Crystal	Symmetry	Case	expt.	Method	Result
silica (SiO$_2$)	I4$_1$/amd	-	SiO2 (P3221): volume 12.55 Å³/atom (diffraction)	MACE-MPA-0 (machine-learned potential)	V/N 20.4 A^3/atom
VRhTe	F$\bar{4}$3m	-	-	SevenNet-l3i5 (machine-learned potential)	incompressibility 89 GPa
Bi$_2$FeScO$_6$	P4/mmm	fixed Bi$_2$FeAlO$_6$ cell	-	OFR2	average DOS within approximately ±0.2 eV of the Fermi level 0.309 states/eV per atom; spin polarization near the Fermi level -92.17 %; largest on-site spin moment 0.919 μB
PbGe$_{11}$Si$_2$	R3m	-	-	r²SCAN	formation energy from the elements 0.08 eV atom⁻¹
InAl3AsSb3	Amm2	-	-	TM	formation energy from the elements -0.09 eV atom⁻¹
Au$_2$AlFeO$_4$	R$\bar{3}$m	-	-	r²SCAN	average DOS within approximately ±0.2 eV of the Fermi level 0.148 states/eV per atom; spin polarization near the Fermi level -41.10 %; shear modulus (VRH average) 62.28 GPa; Hill Young's modulus E$_H$ 167.2 GPa; elastic stiffness c11 258.4 GPa; elastic stiffness c12 99.46 GPa
RhCo6Pt	P4/mmm	-4.5% biaxial strain in the (100) plane	-	r²SCAN	magnetic moment 1.58 μB per atom
MoGaO4	Cmmm	-	-	BEEF-vdW	formation energy from the elements -1.86 eV atom⁻¹